Calculated properties

| compound | symmetry | theory | average volume per atom [Å³ per atom] | measured |
|---|---|---|---|---|
| Nb<sub>3</sub>VNi<sub>2</sub> | Fmm2 | r2SCAN | 15.0 | - |
| SnGeTe<sub>2</sub> | R3m | r2SCAN+rVV10 | 29.7 | - |
| K<sub>3</sub>Y<sub>2</sub>ScS<sub>6</sub> | C2 | r2SCAN | 24.9 | - |
| Cu2SiTe3 | Cc | r2SCAN+rVV10 | 25.6 | - |
| LN-type ZnSnO<sub>3</sub> | - | r2SCAN | 11.2 | - |
| Mg<sub>3</sub>Se<sub>4</sub> | P-42<sub>1</sub>m | r2SCAN+rVV10 | 24.6 | - |
| MgZn2N2 | Ibca | r2SCAN | 11.6 | - |
| TeI<sub>2</sub> | P4<sub>2</sub>/mnm | r2SCAN | 52.7 | - |
| Rb<sub>2</sub>K<sub>4</sub>O | P-6m2 | r2SCAN | 68.1 | - |
| Li<sub>5</sub>Al<sub>3</sub>B<sub>2</sub>Te<sub>10</sub> | I-4 | B3LYP | 28.4 | - |
| Zn<sub>7</sub>O<sub>6</sub>S | C2 | r2SCAN | 12.7 | - |
| La<sub>2</sub>(SeO<sub>3</sub>)<sub>3</sub> | P-1 | r2SCAN | 15.4 | La2(SeO3)3 (Pnma): volume 15.13 Å³/atom (300 K, diffraction) |
| LiAuGe | P6<sub>3</sub>/mmc | PBEsol | 16.3 | - |
| MgSn<sub>2</sub>F<sub>6</sub> | Pmn2<sub>1</sub> | r2SCAN+rVV10 | 14.7 | - |
| CaBi<sub>2</sub>Te<sub>4</sub> | R-3m | r2SCANh | 35.6 | - |
| Fe4AlSi3 | Im-3m | r2SCAN | 10.4 | - |
| HgZn<sub>2</sub>Se<sub>3</sub> | Imm2 | r2SCAN | 24.8 | - |
| MnAg<sub>2</sub> | Immm | r2SCAN | 16.7 | - |
| WSeS | R3m | r2SCAN+rVV10 | 19.3 | - |
| TmMg<sub>7</sub>Pd<sub>8</sub>Sn<sub>8</sub> | F-43m | r2SCAN | 21.2 | - |
| GeSi<sub>7</sub>As<sub>6</sub> | C2/m | r2SCAN0 | 24.1 | - |
| Ba<sub>3</sub>CaMg<sub>5</sub>Bi<sub>6</sub> | Cm | r2SCAN | 35.4 | - |
| TaRuBi | F-43m | r2SCAN+rVV10 | 20.3 | - |
| SiSeS | I2<sub>1</sub>2<sub>1</sub>2<sub>1</sub> | r2SCAN | 24.4 | - |